## smithsonite (ZnCO3) (R-3c)
HSE06 results
theoretical band gap: 5.83 eV

## YRhPb (P4/nmm)
HSE06 results
theoretical band gap: 0.00 eV

## α-BeSO<sub>4</sub>, P = 1.5 GPa
PBEsol results
volume: 11.3 Å³ per atom
measured: BeSO4 (I-4) at ambient pressure: volume = 11.59 Å³/atom (diffraction)

## MoCoRh<sub>5</sub>Ga (Pmmm)
r2SCAN results
lowest optical phonon at the zone centre (negative if imaginary): 118.1 cm⁻¹

## Ge3Sn2SeTe4 (I4mm)
PBEsol results
lowest optical phonon at the zone centre (negative if imaginary): -103.5 cm⁻¹

## Tl2ZrCl4IBr (Cm)
PBEsol results
bulk modulus: 12 GPa

## In<sub>3</sub>GaAlSb<sub>5</sub> (R3m)
r2SCAN results
lowest optical phonon at the zone centre (negative if imaginary): 28.47 cm⁻¹

## BaIrGe (P4/nmm), -3% biaxial strain in the (001) plane
PBEsol results
lattice constant a: 4.055 Å
lattice constant c: 9.884 Å
density: 8.217 g/cm³
mean distance to the nearest neighbour: 2.719 Å
shortest distance from Ge to its first shell of neighbours: 2.448 Å
longest distance from Ge to its first shell of neighbours: 2.448 Å